We ran PBEsol on NbW4Ge2Si8 (space group I4/mmm, #139) and found that its total magnetic moment per atom is 0.00 μB per atom.
We ran r2SCAN+rVV10 on MgAl2Te4 (space group I-4, #82) and found that its V/N is 32.2 A^3/atom.
When ordered PtSe0.5S0.5 (space group P-4m2, #115) is calculated with Meep, on r2SCAN with the gap of HSE06, the 193 nm extinction ratio as a wire-grid polarizer is 33.4 dB and the WGP transmittance at 193 nm is 26 %.
When RaHg (space group Cmcm, #63) is calculated with r2SCAN, the bulk modulus B0 is 21 GPa.
When Pt2ThSe4 (space group I41/a, #88) is calculated with r2SCAN+D4, the calculated VBM–CBM gap is 1.01 eV.
We ran r2SCAN on Tb3Al (space group R-3m) and found that its V/N is 26.9 A^3/atom.
When lithium vanadium disulfide (space group P63/mmc, #194) is calculated with r2SCAN, the site magnetic moment (max.) is 1.31 μB, the μ_0M_s is 0.00 T and the energy gain of the FM state over the most stable alternative spin configuration is -105 meV per magnetic atom.
We ran r2SCAN+U on gadolinium titanate (space group Fd-3m, #227) and found that its V/N is 12.0 A^3/atom.
When LaGdCuTiO6 (space group P-1, #2) is calculated with HSE06, on the structure from r2SCAN+U, the ion-clamped dielectric constant is 4.89.
We ran r2SCAN on Pd2H3 (space group R-3c) and found that its total magnetic moment per atom is 0.00 μB per atom.
When KZnGa3P4 (space group R3m, #160) (temperature: 300) is calculated with Boltzmann equation in PET-MAD, on a structure that the potential relaxed and DFT didn't, the average κL at 300 K (MLIP, BTE) is 7.94 W/(m·K), the κL along the highest-κL direction (BTE, MLIP, 300 K) is 11.04 W/(m·K), the lowest directional lattice thermal conductivity at 300 K from the Boltzmann transport equation with a machine-learning interatomic potential is 1.74 W/(m·K), the highest-to-lowest directional ratio of lattice thermal conductivity κl at 300 K obtained by solving the BTE with a machine learning potential (MLP) is 6.34, the orientation-averaged phonon thermal conductivity at 300 K excluding phonon-isotope scattering (BTE with MLIP force constants) is 8.29 W/(m·K) and the mean relative phonon linewidth at 300 K (BTE, machine-learning potential) is 1.02 %.
We ran r2SCAN on the (10-11) surface of LiAuGe2Cl6 (space group R-3, #148) (remark: may be polar) and found that its surface energy is 0.16 J m⁻².
We ran the Bethe-Salpeter equation (on r2SCAN's bands) on CuGaF4 (space group P21/c, #14) and found that its BSE binding energy of the lowest singlet exciton is 1.266 eV, its energy offset ΔE of the lowest optically bright exciton from the lowest singlet state is 1076 meV, its splitting between the lowest singlet and the first non-dark singlet is 810 meV, its total oscillator strength of the first bright excitonic transition is 0.38 per nm³, its first bright exciton's oscillator strength in its most strongly absorbed polarisation is 1.1 per nm³ and its E(S1) − E(T1) is 736.0 meV.
When Mn3Co3Ge2As (space group P-62m, #189) is calculated with r2SCAN, the elastic shear modulus is 77 GPa and the Young's modulus (Y) is 196 GPa.
We ran Boltzmann equation in the hybrid HSE06 on schiavinatoite (NbBO4) (temperature: 300) and found that its average lattice thermal conductivity at 300 K (HSE06) is 40.6 W/(m·K), its HSE06 Boltzmann-transport lattice thermal conductivity κl along the poorest-conducting direction at 300 K is 36.06 W/(m·K), its κL anisotropy (max/min) at 300 K from the HSE06 phonon BTE is 1.38, its average phonon broadening relative to mode frequency at 300 K from the BTE with the HSE06 hybrid functional is 0.62 % and its proportion of lattice thermal conductivity due to interband phonon tunnelling at 300 K (Boltzmann transport, HSE06) is 1.27 %.
We ran PBEsol on Nb2Tc2C3 (space group C2/m, #12) and found that its calculated VBM–CBM gap is 0.00 eV.
We ran r2SCAN on MoN2 (space group P63/mmc) and found that its V/N is 9.4 A^3/atom.
When Cs2ZnPb (space group P42/m) is calculated with HSE06, the total magnetic moment per atom is 0.00 μB per atom.
When Li3Zr4Ni4In3Sn (space group R3m, #160) (temperature: 300, bands: hse06, carriers: electrons, doping: 19) is calculated with strained cells' stresses (r2SCAN), the P-wave modulus M as provided to AMSET is 216 GPa.
We ran Meep, on r2SCAN with the gap of HSE06 on ZrWMo2O8 (space group Cmc21, #36) and found that its flat-lens zone efficiency η under 633 nm illumination is 80 %.
We ran r2SCAN on DyZrSb (space group I4/mmm) and found that its ΔHf is -0.93 eV/atom.
When HgIn2Te4 (space group P-42m, #111) (temperature: 600, bands: hse06, carriers: holes, doping: 19) is calculated with phonons at Γ and the response to a field (r2SCAN+rVV10), the static dielectric constant used in AMSET is 14.3 and the effective polar optical phonon energy is 14 meV.
We ran r2SCAN+rVV10 on ordered ScSe0.75S0.25 (space group Cmmm, #65) and found that its mass density is 4.77 g/cc, its signed distance to the hull of all other phases (positive above) is 36 meV/atom, its cohesive energy of the solid is 5.41 eV/atom and its electronic density of states at the Fermi level N(EF) is 0.49 per eV per atom.
When Cu2HgSiTe3Se (space group Cm, #8) is calculated with r2SCAN+rVV10, the a-axis lattice thermal conductivity at 300 K (r2SCAN, phonon BTE) is 1.84 W/(m·K), the lattice contribution to the thermal conductivity along b at 300 K (Boltzmann transport, r2SCAN meta-GGA) is 1.79 W/(m·K), the lattice thermal conductivity κL in the c direction at 300 K from the phonon BTE with the r2SCAN functional is 1.62 W/(m·K), the phonon mean free path at 50% cumulative lattice thermal conductivity at 300 K (BTE, r2SCAN) is 52.3 nm, the r2SCAN-BTE orientationally averaged lattice thermal conductivity at 300 K in the isotopically pure limit is 1.72 W/(m·K) and the four-phonon contribution to the total scattering rate of heat-carrying phonons at 300 K (BTE, r2SCAN) is 21.7 %.
We ran r2SCAN on manganese selenide (space group P63/mmc, #194) and found that its V/N is 19.8 A^3/atom. Measurements on MnSe (P63mc) find a volume of 24.70 Å³/atom (diffraction).
When molybdenum(VI) oxide-II (space group P21/m, #11) is calculated with the Bethe-Salpeter equation (on r2SCAN's bands), the BSE binding energy of the lowest singlet exciton is 1.040 eV, the E(S1) − E(T1) is 250.4 meV, the first bright exciton's oscillator strength in its most strongly absorbed polarisation is 0.4 per nm³, the total oscillator strength of the first bright excitonic transition is 0.12 per nm³, the splitting between the lowest singlet and the first non-dark singlet is 0.000 meV and the energy offset ΔE of the lowest optically bright exciton from the lowest singlet state is 0.000 meV.
When the (0001) surface of Zr3Ni2CuSn3 (space group P3m1) (no spin) is calculated with r2SCAN, the surface energy is 1.61 J m⁻².
When HgAsP (space group P41212, #92) is calculated with r2SCAN+rVV10, the ΔHf is 0.04 eV/atom.
When ZnGeN2 (space group I-42d) (temperature: 300) is calculated with HSE06, the κL,c (300 K, BTE, HSE06) is 70.64 W/(m·K).
We ran r2SCAN on titanium orthosilicate (space group Cmmm, #65) and found that its ΔHf is -3.03 eV/atom.
We ran r2SCAN+U on Rb3CuO2 (space group P41212, #92) and found that its calculated VBM–CBM gap is 2.10 eV.
When the (120) surface of Rb6Cr7Te10 (space group Amm2, #38) is calculated with r2SCAN, the surface energy is 0.23 J m⁻².